Computed values

Li2W2O7 (P-1)
functional: r²SCAN
incompressibility: 64 GPa

Ba2 O6 Te1 Zn1 (Fm-3m, #225)
functional: r2SCAN+rVV10
incompressibility: 138 GPa
lab value: Ba2 O6 Te1 Zn1 (12-layer polytype, R-3m): bulk modulus = 108 GPa (powder, synchrotron X-ray diffraction in a diamond anvil cell with neon)

Ag3AlF6 (C2/m)
functional: r²SCAN
incompressibility: 71 GPa

N9 P1 Ra1 Si5 (Cm, #8)
functional: r²SCAN
incompressibility: 189 GPa

In3 K2 O6 Tl1 (C2/m, #12)
functional: r²SCAN
incompressibility: 103 GPa

Ca4Ni3V(P2O7)4 (P1)
functional: r2SCAN+U
incompressibility: 85 GPa

CdSnTe2 (R-3m)
functional: r²SCAN
incompressibility: 48 GPa

KBaScWO6 (F-43m)
functional: PBEsol
incompressibility: 159 GPa

AgHfIrS4 (Imma)
functional: r2SCAN+rVV10
incompressibility: 99 GPa

Gd6 La1 N10 Na1 Zr2 (P-6m2, #187)
functional: r²SCAN
incompressibility: 142 GPa

Ca1 S4 Sc4 Si4 Sr1 Y2 (P2_1/m, #11)
functional: r²SCAN
incompressibility: 86 GPa

Si2 Y3 (P6_3mc, #186)
functional: r²SCAN
incompressibility: 72 GPa